* NaRuF6 (R-3): HISS (remark: doubtful: it relaxed to a cell whose proportions differ from the given one's by over 8%) compression modulus 4 GPa
* InVSe2 (P-6m2), +2.25% shear strain between [0001] and [1-100]: GGA-PBEsol (remark: without LO-TO splitting) top zone-centre optical mode 384 1/cm
* tetrataenite (NiFe), +2.4% shear strain between [001] and [100]: GGA-PBEsol lowest Γ-point phonon frequency excluding acoustic modes (imaginary reported as negative) 209.7 1/cm
* Sr2CuO4 (I4/mmm), at 4 GPa: optB86b-vdW density of states N(E) averaged over approximately EF ± 0.2 eV 0.594 states/eV per atom
* ordered Mg0.5Cd0.5Se0.75Te0.25 (Pm): HSE06 calculated lowest direct bandgap 1.944 eV
* IrSi2 (Fm-3m): HSE06 calculated band gap Eg 0.00 eV
* CaTa2O6 (P4/mmm): RPA@r2SCAN ΔEf -3.16 eV per atom
* Ag2Bi2SeSF4 (Amm2): PET-MAD-S 1.6 (machine-learned potential) V/N 20.6 Å³ per atom
* MgCd5S4Te2 (P1): r²SCAN (remark: without LO-TO splitting) top zone-centre optical mode 332 1/cm
* Ti8Mo2NiPt (I4/mmm): AM05 density of states N(E) averaged over approximately EF ± 0.4 eV 1.284 states/eV per atom
* CaNi3ZnAl (P2/m), -1% uniaxial strain along [100]: HISS V/N 14.8 Å³ per atom
* ScZrTaO6 (P42nm), -1.2% biaxial strain in the (001) plane: MACE-MPA-0+D3(BJ) (machine-learned potential) V/N 12.2 Å³ per atom
* V3S2Se3Te (Cm): PBEsol+DMFT largest persistent d-electron local moment in the paramagnet 0.611 Bohr magnetons, instantaneous d-shell moment (maximum over sites) 1.897 Bohr magnetons, effective mass enhancement 1.560
* La2Co2AlSi (P4mm): GGA-PBEsol density of states N(E) averaged over approximately EF ± 0.2 eV 0.651 states/eV per atom, polycrystalline shear modulus in the Voigt-Reuss-Hill approximation 34.67 GPa, VRH Young's modulus 87.93 GPa, C11 139.2 GPa, C12 52.89 GPa, C13 36.97 GPa
* ZnCrO4 (P2/c): r²SCAN lowest Γ-point phonon frequency excluding acoustic modes (imaginary reported as negative) -100.9 1/cm
* YZrAs2 (R-3m): HSE06 ΔEf -1.55 eV per atom
* SnGe2STe2 (P3m1): rSCAN (remark: doubtful: it includes the strain energy of another functional's geometry) ΔEf -0.15 eV per atom
* AlB2-type MnB2 (P6/mmm): HSE06 calculated band gap Eg 0.00 eV; vs experimental value: band gap 0 eV (a metal, no gap)
* Zr2TiMo3N6 (P312): PET-OMat-S (machine-learned potential) ΔEf -0.94 eV per atom
* Cs2HgF5 (P4/mmm): HSE06 calculated band gap Eg 0.00 eV
* γ′-GaSe (R-3m): LDA V/N 23.6 Å³ per atom; vs experimental value: GaSe (P63/mmc): volume 24.24 Å³/atom (diffraction)
* Ga2AlAsBi2 (P3m1): PET-MAD-S 1.6 (machine-learned potential) (remark: without LO-TO splitting) top zone-centre optical mode 344 1/cm
* CsLaTe2O8 (P-3m1): r²SCAN electron band mass 0.73 m_e
* NaInGeF6 (P312), on the lattice of NaInSnF6: GGA-PBEsol calculated band gap Eg 3.78 eV
* La2PdAl6 (P-3m1): GGA-PBEsol density of states N(E) averaged over approximately EF ± 0.2 eV 0.600 states/eV per atom, polycrystalline shear modulus in the Voigt-Reuss-Hill approximation 38.10 GPa, VRH Young's modulus 98.58 GPa, C11 126.4 GPa, C12 45.89 GPa, C13 64.58 GPa
* Na2LiTaS4 (P-42m), +2% uniaxial strain along [100]: PET-OMat-S+D3(BJ) (machine-learned potential) (remark: without LO-TO splitting) top zone-centre optical mode 468 1/cm
* Y3AgZn3Si2 (P-62m): PET-OMat-S (machine-learned potential) V/N 19.7 Å³ per atom
* LaLu3S4F4 (Imm2): r²SCAN (remark: without LO-TO splitting) top zone-centre optical mode 421 1/cm
* InNbCu4 (F-43m): HSE06 (remark: without LO-TO splitting) top zone-centre optical mode 305 1/cm
* ZrCo2P2 (P-3m1), at 3 GPa: r2SCAN+rVV10 V/N 13.6 Å³ per atom
* ordered BaMgAl0.5Ga2.5 (C222): LDA density of states N(E) averaged over approximately EF ± 0.4 eV 0.354 states/eV per atom, energy of mixing ΔE_mix (reference states: BaMgGa3 and BaMgAl3, both in space group I-4m2) -21.81 meV/atom
* BaYAuTe3 (P21/m): PET-OMAD-S (machine-learned potential) (remark: without LO-TO splitting) top zone-centre optical mode 178 1/cm